[optPBE-vdW] tetragonal NiPd4 (I4/m): theoretical band-gap energy = 0.0 eV
[HSE06] rhombohedral HCoO2 (R-3m): theoretical band-gap energy = 4.0 eV
[GGA-PBEsol] monoclinic V3SrO8(100) slab (C2/m), 8.6 Å film: theoretical band-gap energy = 0.1 eV
[HSE06+D3] CaI2 (R-3m): theoretical band-gap energy = 4.7 eV; vs observed: CaI2 (P-3m1): band gap = 6.0 eV
[HISS] triclinic In2Ni2Na (P-1): theoretical band-gap energy = 0.0 eV
[HSE06] tetragonal Rh4Ir(110) slab (I4/m), 4.2 Å film: theoretical band-gap energy = 0.0 eV
[HSE06] Ti5V7 (P-3m1): theoretical band-gap energy = 0.0 eV
[HSE06] ilmenite zinc tin trioxide(10-11) slab, 13.1 Å film: theoretical band-gap energy = 3.0 eV; vs observed: bulk ZnSnO3 (R-3): band gap = 3.7 eV (powder, optical absorption)
[HISS] orthorhombic Mo6Nb5Ti(001) slab (Immm), 20.3 Å film: theoretical band-gap energy = 0.0 eV
[HSE06] HgZn4S3Te2 (Cm): theoretical band-gap energy = 1.6 eV
[HSE06] monoclinic In6AuPd5 (P2/m): theoretical band-gap energy = 0.0 eV
[r²SCAN] trigonal NiPd(11-20) slab (P3m1), 6.6 Å film: theoretical band-gap energy = 0.0 eV